DFT results

With HSE06+D3, we obtain for AlOBr (aluminum oxide bromide) (space group Pmmn) a volume of 16.0 Å³ per atom.

Calculations on BaRh2Ge2 (space group I4/mmm) with DFT (r2SCAN) yield a volume of 21.4 Å³ per atom.

Calculations on Na₂Pt₂O₃ (space group I4₁/amd) with DFT (r2SCAN) yield a volume of 15.3 Å³ per atom.

Calculations on trirutile magnesium antimonate with r²SCAN+rVV10 yield a volume of 11.1 Å³ per atom. Experiment gives it a volume of 10.97 Å³/atom (diffraction).

With DFT (r2SCAN), we obtain for Pt₃Cu₂Zn (space group Immm) a volume of 13.7 Å³ per atom.

With DFT (r2SCAN), we obtain for Li₃AgTe₂ (space group Ia3̄) a volume of 23.3 Å³ per atom.

Calculations on Dy₆Ni₁₆Ge₇ (space group Fm3̄m) with DFT (r2SCAN) yield a volume of 14.3 Å³ per atom.

Calculations on Ca2ScNbSb2 (space group P-4m2) with r²SCAN+rVV10 yield a volume of 25.4 Å³ per atom.

With DFT (PBEsol), we obtain for L21 Co₂VGa a volume of 11.5 Å³ per atom. Measurements on it find a volume of 12.08 Å³/atom (diffraction).

Calculations on CaLaRh₂Ge₂ (space group P4/nmm) with DFT (r2SCAN) yield a volume of 21.0 Å³ per atom.

With r²SCAN+rVV10, we obtain for Ge₅O₆F₈ (space group C2/m) a volume of 10.2 Å³ per atom.

With DFT (PBE), we obtain for LiOs (space group P6̄m2) a volume of 13.8 Å³ per atom.